Ti₃AlC₂ in P6₃/mmc / PBEsol / elastic constant C33 310.9 GPa / elastic constant C44 127.6 GPa / Poisson's ratio (Hill average) 0.182 / longitudinal speed of sound in a polycrystal 8.968 km/s / transverse speed of sound in a polycrystal 5.589 km/s / elastic Debye temperature 791.6 K; vs expt.: Poisson's ratio 0.2, longitudinal speed of sound 8.88 km/s (polycrystal, ultrasonic pulse-echo), transverse speed of sound 5440 m/s (312 MAX phase), Debye temperature 765 K (312 MAX phase, calorimetric)
MgSnS₂ in P4/mmm / PBE / elastic constant C33 131.1 GPa / elastic constant C44 25.45 GPa / Poisson's ratio (Hill average) 0.260 / longitudinal speed of sound in a polycrystal 5.172 km/s / transverse speed of sound in a polycrystal 2.947 km/s / elastic Debye temperature 349.2 K
Bi2SeTe2 in R3m / LDA / elastic constant C33 57.96 GPa / elastic constant C44 37.74 GPa / Poisson's ratio (Hill average) 0.251
wurtzite ZnTe / PBEsol+D3(BJ) / elastic constant C33 102.3 GPa / elastic constant C44 16.64 GPa / Poisson's ratio (Hill average) 0.341 / longitudinal speed of sound in a polycrystal 3.821 km/s / transverse speed of sound in a polycrystal 1.877 km/s / elastic Debye temperature 209.1 K; vs expt.: ZnTe (F-43m): Poisson's ratio 0.31, longitudinal speed of sound 3.8 km/s (298 K), Debye temperature 223 K
wurtzite CdTe in P6₃mc / LDA / elastic constant C33 78.79 GPa / elastic constant C44 12.20 GPa / Poisson's ratio (Hill average) 0.355 / longitudinal speed of sound in a polycrystal 3.306 km/s / transverse speed of sound in a polycrystal 1.566 km/s / elastic Debye temperature 163.3 K; vs expt.: CdTe (F-43m): Debye temperature 162 K; CdTe (zincblende, F-43m): Poisson's ratio 0.41, longitudinal speed of sound 3.35 km/s, transverse speed of sound 1.7 km/s (300 K)
hexagonal diamond Si in P6₃/mmc / PBE / elastic constant C33 207.5 GPa / elastic constant C44 51.35 GPa / Poisson's ratio (Hill average) 0.207 / Vickers hardness (empirical estimate) 9.673 GPa / longitudinal speed of sound in a polycrystal 8.706 km/s / transverse speed of sound in a polycrystal 5.293 km/s; vs expt.: Si (Fd-3m): longitudinal speed of sound 9 km/s (anisotropic), transverse speed of sound 5.34 km/s; Si (cubic, Fd-3m): Poisson's ratio 0.28; Si (diamond, Fd-3m): Knoop hardness 1150 kgf/mm² (300 K)
LaAg₂Al₃ in P6/mmm / PBE / elastic constant C33 164.5 GPa / elastic constant C44 52.61 GPa / Poisson's ratio (Hill average) 0.246 / longitudinal speed of sound in a polycrystal 5.008 km/s / transverse speed of sound in a polycrystal 2.905 km/s / elastic Debye temperature 351.9 K
ordered Al₀.₅Ga₀.₅N in P3m1 / LDA / elastic constant C33 401.9 GPa / elastic constant C44 100.9 GPa / Poisson's ratio (Hill average) 0.262 / Vickers hardness (empirical estimate) 17.69 GPa / longitudinal speed of sound in a polycrystal 8.664 km/s / transverse speed of sound in a polycrystal 4.919 km/s
wurtzite GaN in P6₃mc, at the lattice parameters of AlN / PBE / elastic constant C33 440.3 GPa / elastic constant C44 90.06 GPa / Poisson's ratio (Hill average) 0.322 / longitudinal speed of sound in a polycrystal 7.796 km/s / transverse speed of sound in a polycrystal 3.994 km/s / elastic Debye temperature 605.0 K; vs expt.: unstrained GaN (P63mc): Poisson's ratio 0.183 (298 K), longitudinal speed of sound 7.8 km/s (from the single-crystal elastic constants), transverse speed of sound 4.44 km/s (from the single-crystal elastic constants), Debye temperature 600 K (298 K); unstrained GaN (wurtzite, P63mc): C33 389.9 GPa (single crystal, 303 K, resonant ultrasound spectroscopy with laser-Doppler interferometry), C44 105 GPa (single crystal, bulk)
rhombohedral GeSe / r2SCAN / elastic constant C33 24.04 GPa / elastic constant C44 28.82 GPa / Poisson's ratio (Hill average) 0.225 / longitudinal speed of sound in a polycrystal 3.402 km/s / transverse speed of sound in a polycrystal 2.027 km/s / elastic Debye temperature 232.5 K
Bi₂Te₃ in R-3m / PBE+D3(BJ) / elastic constant C33 50.65 GPa / elastic constant C44 35.38 GPa / Poisson's ratio (Hill average) 0.246; vs expt.: C33 52 GPa (Brillouin scattering near the c axis), C44 27.4 GPa (at room temperature, on a single crystal)
HfSnS₄ in P-3m1 / PBE+D3(BJ) / elastic constant C33 36.20 GPa / elastic constant C44 10.59 GPa
CsKBrI in P4mm / PBEsol / elastic constant C33 13.42 GPa / elastic constant C44 2.54 GPa / Poisson's ratio (Hill average) 0.295 / longitudinal speed of sound in a polycrystal 2.212 km/s / transverse speed of sound in a polycrystal 1.192 km/s / elastic Debye temperature 110.0 K
AlY6Li in P-6m2 / PBE / elastic constant C33 69.75 GPa / elastic constant C44 22.33 GPa
In₄GaAlN₆ in P3m1 / r2SCAN / elastic constant C33 289.2 GPa / elastic constant C44 56.00 GPa / Poisson's ratio (Hill average) 0.313 / Vickers hardness (empirical estimate) 10.01 GPa / longitudinal speed of sound in a polycrystal 6.206 km/s / transverse speed of sound in a polycrystal 3.237 km/s
Ga4Se3S in P3m1 / r2SCAN+D3(BJ) / elastic constant C33 34.64 GPa / elastic constant C44 8.90 GPa